DFT results

Mg3 Ru1 Y1 (space group Pnma) / r2SCAN / average volume per atom: 22 Å³ per atom
high-temperature clinoenstatite (MgSiO3) (space group C2/c) / HSE06 / average volume per atom: 11 Å³ per atom [experiment: MgSiO3 (Pbca): volume = 10.41 Å³/atom (diffraction)]
Ca1 O40 Sn16 Zn7 (space group Fmm2) / r²SCANh / average volume per atom: 13 Å³ per atom
NiPdSi (space group P-62m) / r2SCAN / average volume per atom: 12 Å³ per atom
K3 O7 Ta2 (space group I4/mmm) / r2SCAN / average volume per atom: 14 Å³ per atom
Pt1 Ru2 (space group I4/mmm) / r²SCAN+rVV10 / average volume per atom: 14 Å³ per atom
Ir2 Ni1 (space group Immm) / r2SCAN / average volume per atom: 13 Å³ per atom
Sr4MgFe3O12 (space group Im-3m) / r2SCAN / average volume per atom: 11 Å³ per atom
CsV5Se8 (space group C2/m) / r²SCAN+rVV10 / average volume per atom: 22 Å³ per atom
N1 Pd16 (space group Im-3m), no spin / r2SCAN / average volume per atom: 15 Å³ per atom
Fe1 O6 Sb2 (space group P4_2/mnm) / r2SCAN / average volume per atom: 11 Å³ per atom
Ga1 Ge1 O3 (space group C2/c) / HSE06 / average volume per atom: 12 Å³ per atom